Simulation summary

- TiIr2RhAl4 in R-3m, (11-20) surface, 10.7 Å film: HSE (remark: not the ground state) electron work function 4.6 eV
- InTaO4 (indium tantalate) in Cmmm, No. 65, Vac_{O}^{×} center (next to 1 In and 2 Ta), vs. pure elements, 24 atoms/cell: r²SCAN (remark: doubtful: it includes the strain energy of another functional's geometry) formation enthalpy 5.0 eV
- Zn3Ir3Mg2 in Amm2, No. 38, Vac_{Zn}^{×} center (12-fold site), 24-site supercell: r²SCAN average outward displacement of the defect's nearest neighbors -0.025 angstrom, largest displacement of a host atom 0.210 angstrom
- HfNb3CN2 in Imm2, (010) surface, 11.1 Å film: GGA-PBEsol γ_surf 1.9 J/m²
- YNbO4 (yttrium niobate) in P2/c, No. 13, (010) facet, 5.4 Å thick: r²SCAN+D3(BJ) electron affinity 2.9 eV
- NiRh4Si2 in R-3m, No. 166: r²SCAN+rVV10 mean density of states in a window of roughly ±0.4 eV centred on E_F 0.731 states/eV per atom
- La3Y2Bi4Sb in Imm2: r²SCAN theoretical band-gap energy 0.0 eV
- TiTaAl2 in P4/mmm, Ga substituting for Al, 1 in 16: GGA-PBEsol energy of substitution -0.1 eV
- SnFe2Sr2BaO9 in P-3m1, No. 164: rSCAN net spin moment 0.5 μ_B/atom
- Ag4Cu in Immm, No. 71: r²SCAN mean atomic volume 16 Å^3/atom
- Ga2AlWHf2 in C2/m, No. 12: GGA-PBEsol isotropic aggregate V_P 4.925 km/s, transverse acoustic velocity v_T in polycrystalline form 2.842 km/s, Debye temperature (elastic) 366.2 K
- AsS (arsenic monosulfide) in C2/m, No. 12, Br_{S} center, 1/24 substitution: rVV10 mean density of states in a window of roughly ±0.4 eV centred on E_F 0.174 states/eV per atom
- VTi2C2 in C2/m, No. 12, (001) facet, 22.1 Å thick: r²SCAN mean density of states in a window of roughly ±0.2 eV centred on E_F 0.607 states/eV per atom
- M-type gadolinium tantalate, (010) facet, 11.0 Å thick: r²SCAN electron affinity 3.4 eV
- Ga2ZnSe2S2 in Pm, No. 6: rev-vdW-DF2 formation energy referenced to the R3m phases of ZnGa2Se4 and ZnGa2S4 8.246 meV/atom
- Li2Ti6O13 (lithium hexatitanate) in C2/m, No. 12, N_{O} center (site 2 of 7), 3.85% N doping: HSE (remark: doubtful) theoretical widest band gap in the vicinity of the Fermi level 2.118 eV; vs measured: undoped Li2Ti6O13 (C2/m): band gap 3.52 eV (powder)